Computed values

Within r2SCAN+U, MnCr2TaO8 (space group Cmmm) is found to have a shear modulus of 114 GPa, a Young's modulus of 293 GPa, a Poisson ratio of 0.29, a density of 6.39 g/cm³, a hydrostatic bulk modulus of 225 GPa and a universal anisotropy index of 1.7. In the lab, MoN (P63mc) shows a shear modulus of 190 GPa (ultrasonic sound velocities) and a bulk modulus of 360 GPa (polycrystal, ultrasonic velocities). In the lab, MoN (hexagonal) shows a density of 9.2 g/cm³ (298 K). molybdenum mononitride (MoN) (space group P6_3/mmc) was studied in r2SCAN, where its shear modulus equals 225 GPa, its Young's modulus equals 563 GPa, its Poisson ratio equals 0.25, its density equals 9.14 g/cm³, its hydrostatic bulk modulus equals 371 GPa and its universal anisotropy index equals 0.04. La4SbAsTe2 (space group P2/m) was studied in r2SCAN+rVV10, where its shear modulus equals 33.6 GPa, its Young's modulus equals 85.3 GPa, its Poisson ratio equals 0.27, its density equals 6.34 g/cm³, its hydrostatic bulk modulus equals 61.6 GPa and its universal anisotropy index equals 2.0. In the lab, Ag3CuS2 (jalpaite, I41/amd) shows a density of 6.827 g/cm³ (X-ray density from cell). Within r2SCAN, Ag3CuS2 (space group P1) is found to have a shear modulus of 8.2 GPa, a Young's modulus of 23.0 GPa, a Poisson ratio of 0.40, a density of 5.98 g/cm³, a hydrostatic bulk modulus of 20.5 GPa and a universal anisotropy index of 6.8.